crystal  space group  case  theory  computed minimum vertical band gap [eV]  observed
magnesium mercury chloride MgHgCl₄  #115  at 1 GPa  DFT (LDA)  2.313  -
t-HfO₂  -  ε_biax = +2% in the (110) plane  GW (G0W0 from PBE)  6.310  unstrained HfO2 (monoclinic, P21/c): smallest direct gap 5.61 eV (powder, 300 K, diffuse reflectance)